Computed values

* AuAg2Ge (F-43m): DFT-PBEsol volume per atom 17 Å^3/atom
* rock-salt LiH: PET-OMAD-S (machine-learned potential) volume per atom 8 Å^3/atom; vs expt.: volume 8.45 Å³/atom (diffraction)
* fcc Ca: DFT-PBE volume per atom 42 Å^3/atom; vs expt.: volume 43.93 Å³/atom (298 K, diffraction)
* shandite-type Sn2Ni3S2, (0001) biaxial strain, ε = -0.75%: DFT-PBEsol volume per atom 16 Å^3/atom; vs expt.: unstrained Sn2Ni3S2 (R-3m): volume 16.19 Å³/atom (diffraction)
* ReO3-type ScF3: DFT-PBEsol (remark: doubtful) effective mass of electrons 1.55 m0
* rock-salt MgO, (001) biaxial strain, ε = -2.4%: PET-OMAD-S (machine-learned potential) volume per atom 9 Å^3/atom; vs expt.: unstrained MgO (Fm-3m): volume 9.33 Å³/atom (diffraction)
* AuScGe (P63mc), (0001) biaxial strain, ε = +0.5%: PET-OMAD-S (machine-learned potential) energy difference ΔE with respect to the unstrained lattice 0.789 meV atom⁻¹, mean biaxial stress (tension positive) 1.383 GPa
* rock-salt NbC (Fm-3m): vdW-DF-cx DOS near EF (about ±0.2 eV) 0.367 states/eV per atom, mean carrier speed at the Fermi energy 8.082 10⁵ m/s
* LaIn3 (Pm-3m): DFT (LDA) (remark: doubtful) mean carrier speed at the Fermi energy 6.126 10⁵ m/s
* alpha-MoB2 (P6/mmm): DFT (r2SCAN) DOS near EF (about ±0.2 eV) 0.470 states/eV per atom, mean carrier speed at the Fermi energy 6.771 10⁵ m/s
* Ni2Si (I4/mmm), fixed Pt2Si cell: DFT (LDA) DOS near EF (about ±0.2 eV) 0.650 states/eV per atom, mean carrier speed at the Fermi energy 4.808 10⁵ m/s, largest single-site spin moment (m_max) 0.000 μ_B
* B6P (R-3m), -1.2% biaxial strain in the (0001) plane: DFT-PBEsol perpendicular strain ε⊥ along the (0001) normal 0.481 %
* ScNiSb (F-43m), on the lattice of ScPdSb: LDA (VWN) largest single-site spin moment (m_max) 0.000 μ_B
* TaHfC2 (P4/mmm): PW91 (remark: doubtful: it includes the strain energy of another functional's geometry) enthalpy of mixing ΔH_mix from the Fm-3m end members TaC and HfC -20.84 meV atom⁻¹
* B2 RuHf: DFT-PBEsol DOS near EF (about ±0.2 eV) 0.225 states/eV per atom, mean carrier speed at the Fermi energy 6.634 10⁵ m/s, Drude ħω_p (rms average over x, y and z) 4.423 eV, product of resistivity and electron mean free path, averaged over directions 20.65 10⁻¹⁶ Ω m²
* CaPd2P2 (I4/mmm): LAK DOS near EF (about ±0.2 eV) 0.351 states/eV per atom
* chalcopyrite GaAgTe2: DFT-PBEsol modulus of rigidity (Hill average) 18.12 GPa, E_VRH 48.41 GPa, elastic modulus C11 65.70 GPa, elastic modulus C12 41.68 GPa, elastic modulus C13 41.49 GPa, elastic modulus C33 61.97 GPa
* cubic BP, uniaxial strain ε = -1% along [111]: PET-OMAD-S (machine-learned potential) volume per atom 11 Å^3/atom; vs expt.: unstrained BP (F-43m): volume 11.77 Å³/atom (diffraction)
* AlCuNi (I4mm): DFT (r2SCAN) DOS near EF (about ±0.2 eV) 0.432 states/eV per atom, mean carrier speed at the Fermi energy 6.784 10⁵ m/s, Drude ħω_p (rms average over x, y and z) 6.969 eV, ħω_p,ab 6.945 eV, ωp ∥ c 7.017 eV, product of resistivity and electron mean free path, averaged over directions 7.397 10⁻¹⁶ Ω m²
* half-Heusler TiIrSb (F-43m): GW (G0W0 from PBE) computed electronic band gap 1.2 eV; vs expt.: optical gap 2.4 eV (diffuse reflectance)
* GeC (R-3m): DFT-PBEsol computed electronic band gap 0.4 eV
* hcp Re (P63/mmc): optB88-vdW volume per atom 15 Å^3/atom; vs expt.: volume 14.71 Å³/atom (diffraction)
* Al2PAs (P-4m2), +4.5% biaxial strain in the (001) plane: DFT-PBEsol lattice constant a 4.118 Å, lattice constant c 5.297 Å, ρ 2.955 g/cm^3, nearest-neighbor distance averaged over all atoms 2.435 Å, shortest P–neighbor distance in the first coordination shell 2.421 Å, d_max from P to its first coordination shell 2.421 Å
* hexagonal diamond Si: GFN1-xTB (tight binding) volume per atom 22 Å^3/atom; vs expt.: Si (Fd-3m): volume 20.02 Å³/atom (298 K, diffraction)
* Ta2Nb (P-3m1): DFT (r2SCAN) product of resistivity and electron mean free path, averaged over directions 5.749 10⁻¹⁶ Ω m², ab-plane ρ × λ 5.823 10⁻¹⁶ Ω m², ρλ along the c-axis 5.606 10⁻¹⁶ Ω m², ν (Hill average) 0.362, speed of sound (longitudinal, polycrystalline) 4.420 km/s, S-wave velocity of the polycrystalline material 2.056 km/s
* CrB-type CaSi (Cmcm), (001) biaxial strain, ε = +1.6%: PBE+D3 volume per atom 24 Å^3/atom; vs expt.: unstrained CaSi (Cmcm): volume 24.22 Å³/atom (diffraction)
* zinc-blende InAs: DFT-PBEsol bulk elastic modulus 56 GPa; vs expt.: bulk modulus 59.2 GPa (4-coordinated)
* BeTe (F-43m), at 1 GPa: GW (G0W0 from PBE) computed minimum direct energy gap 4.702 eV; vs expt.: BeTe (F-43m) at ambient pressure: smallest direct gap 4.1 eV (298 K)
* Ga2Li (Fm-3m): DFT (r2SCAN) ΔEf 0.0 eV/atom
* PtNa2H4 (I4/mmm), (001) biaxial strain, ε = +1%: hybrid DFT (HSE06) computed electronic band gap 3.3 eV
* cubic AlSb: DFT-PBEsol modulus of rigidity (Hill average) 28.74 GPa, E_VRH 73.18 GPa, elastic modulus C11 80.38 GPa, elastic modulus C12 40.55 GPa, elastic modulus C44 36.74 GPa; vs expt.: shear modulus 31.9 GPa, Young's modulus 83 GPa (polycrystal, 298 K), C11 87.7 GPa (single crystal, 300 K), C12 44.2 GPa (single crystal, 298 K, adiabatic), C44 41.6 GPa (300 K)
* Mg7Li (P-6m2): PET-OMAD-S (machine-learned potential) ΔEf 0.0 eV/atom